DFT results

Task: estimate the r2SCAN+D3(BJ) result for W₄S₄Se₃Te [Pm].
Answer: electron effective mass 0.44 m_e

Task: estimate the PET-OMat-S (machine-learned potential) result for SnGe3Te2Se2 [R3m] (2 + 2 superlattice).
Answer: volume 27.3 Å³/atom

Task: estimate the DFT (PBEsol) result for MnCoP₄ [P2/m].
Answer: magnetic moment 0.10 μB/atom

Task: estimate the RPBE result for NiPtFe₂ [P4/mmm] (3 + 3 superlattice).
Answer: magnetic moment 1.66 μB/atom

Task: estimate the CHGNet 0.3.0 (machine-learned potential) result for 4H-ZnS [P63mc].
Answer: volume 20.3 Å³/atom
In experiments on ZnS (P63mc), the volume is 19.81 Å³/atom (4-layer polytype, diffraction).

Q: What does DFT (PBEsol) give for NaNbO₃ [Amm2]?
A: The electron effective mass is 0.49 m_e.

Q: What does PET-MAD-S 1.6 (machine-learned potential) give for Li₂TaNbN₂Cl₂ [P6̄m2] (1 + 1 superlattice)?
A: The formation energy is -1.07 eV/atom.

Task: estimate the revTPSS result for PbP [P3̄m1] (remark: doubtful: it includes the strain energy of another functional's geometry).
Answer: formation energy 0.16 eV/atom